Simulation summary

Crystal & Space group & System & Method & Result \\
\hline
bismuth vanadium oxide Bi$_3$VO$_7$ & #2 & H$_\text{i}$ center & the study of a defect (r2SCAN, against HSE06's band edges) & ΔE$_f$ of the defect at midgap under optimal growth conditions for its formation 0.19 eV \\
Rh$_2$TiScSbTe & #115 & - & r2SCAN meta-GGA & total magnetic moment per atom 0.00 μ_B/atom \\
Ta3Au & P4/nmm & - & revTPSS & total magnetic moment per atom 0.00 μ_B/atom \\
Cu4Be & P4/mmm & - & r2SCAN meta-GGA & total magnetic moment per atom 0.00 μ_B/atom \\
lanthanum gadolinium oxide La$_2$Gd$_4$O$_9$ & #12 & - & HSE06 hybrid DFT & theoretical direct band gap 4.98 eV; ρ$_{calc}$ 7.62 g/cm³; decomposition energy ΔE$_d$ (compound minus competing phases) 34 meV atom⁻¹ \\
In4GaAs5 & I-4 & - & the study of doping limits (r2SCAN+rVV10, against HSE06's band edges) & E$_F$ − E$_V$ at the p-type doping limit -0.60 eV; n-type doping limit below the CBM -1.01 eV \\
barium titanium antimonide BaTiSb$_2$ & #122 & - & HSE06+D3 & theoretical direct band gap 0.34 eV; ρ$_{calc}$ 5.47 g/cm³; decomposition energy ΔE$_d$ (compound minus competing phases) 441 meV atom⁻¹ \\
KNbTe2 & P63/mmc & - & r2SCAN+rVV10 & mean atomic volume 27.9 Å³ per atom \\
vanadium tungsten oxide V$_2$W$_{10}$O$_{33}$ & #2 & - & HSE06 hybrid DFT & ρ$_{calc}$ 6.68 g/cm³; decomposition energy ΔE$_d$ (compound minus competing phases) 52 meV atom⁻¹ \\
ordered In$_{0.25}$Al$_{0.75}$Sb & #31 & - & r2SCAN+rVV10 & total magnetic moment per atom 0.00 μ_B/atom \\
intermetallic Co$_2$Pt$_3$ & #139 & - & r2SCAN meta-GGA & total magnetic moment per atom 1.06 μ_B/atom \\
Mg6Zn5Ga2Sb2O18F2 & I-4 & ion: Mn2+ & a hybrid's calculation of manganese's light (HSE06 ΔSCF on r2SCAN+U's structure, scaled to measurement) & luminescence energy of divalent manganese 2.54 eV \\
rock-salt strontium oxide & - & - & r2SCAN meta-GGA & shallow-donor binding energy in the hydrogenic effective-mass approximation 43.12 meV; effective Bohr radius of a hydrogenic donor 9.6 Å; effective static dielectric constant seen by a point charge 17.0 \\
yttrium aluminum carbide YAl$_3$C$_3$ & #160 & - & r2SCANh & theoretical direct band gap 1.69 eV; theoretical band gap in the presence of spin-orbit coupling 0.85 eV; ρ$_{calc}$ 3.91 g/cm³; decomposition energy ΔE$_d$ (compound minus competing phases) 11 meV atom⁻¹ \\
lithium thallium titanium selenide Li$_3$TlTiSe$_4$ & #62 & - & the study of doping limits (r2SCAN+rVV10, against HSE06's band edges) & E$_F$ − E$_V$ at the p-type doping limit 0.57 eV; n-type doping limit below the CBM 0.92 eV; minimum of the electron and hole doping limits 0.57 eV \\
intermetallic Li$_2$ScZrPd$_2$ & #99 & - & r2SCAN meta-GGA & enthalpy of formation -0.46 eV atom⁻¹ \\
strontium tin niobium oxide Sr$_3$SnNb$_8$O$_{24}$ & #5 & - & HSE06 hybrid DFT & theoretical VBM–CBM gap 3.12 eV \\
spinel zinc indate & #227 & (100) facet & r2SCAN meta-GGA & surface energy σ 1.10 J/m² \\
zirconium molybdenum germanide Zr$_4$MoGe$_3$ & #140 & (321) facet & DFT-LDA & work function 4.16 eV \\
Rb2Ge2S5 & C2/c & - & DD-RSH-CAM with spin-orbit coupling & theoretical smallest vertical gap relative to the band gap E$_g$, both from DD-RSH-CAM 0.01 eV \\
Ga$_2$BAs$_3$ & #9 & (010) facet & r2SCAN meta-GGA & surface energy σ 0.81 J/m² \\
tungsten rhenium gallium silicide WRe$_5$Ga$_6$Si$_6$ & #25 & - & r2SCAN meta-GGA & G-modulus 165 GPa; elastic modulus 395 GPa \\
Ac$_2$O$_2$CN$_2$ & #64 & - & DD-r2SCANH with spin-orbit coupling & DD-r²SCANH E$_g$(min. direct) − E$_g$(fundamental) 0.00 eV \\
WCoSi & Ama2 & - & r2SCAN meta-GGA & mean atomic volume 11.9 Å³ per atom \\